First-principles data

At the GGA-PBEsol level, hcp technetium(10-10) surface in P63/mmc (9.4 Å film) shows a density of states within about 0.2 eV of the Fermi level of 1.038 states/eV per atom.
At the revPBE level, Co (cobalt) in Fm-3m shows a density of states within about 0.2 eV of the Fermi level of 1.170 states/eV per atom, a mean Fermi velocity of 3.754 10⁵ m/s, a spin polarisation near the Fermi level of -74.07 % and a largest spin moment on one atom of 1.765 μB. In the lab, Co (cubic close-packed (fcc), nanocrystalline, Fm-3m) shows an ordered moment of 1.8 μB (film, 21.6 nm, for Co, 300 K, SQUID magnetometry).
At the GGA-PBE level, tetragonal tungsten disilicide(0 0 1) surface (15.6 Å film) shows a density of states within about 0.2 eV of the Fermi level of 0.357 states/eV per atom.
According to GGA-PBEsol, a (110)-oriented film of NiAl (nickel monoaluminide) (about 14 Å thick, with Pt for the outermost Al) has a density of states within about 0.2 eV of the Fermi level of 0.560 states/eV per atom.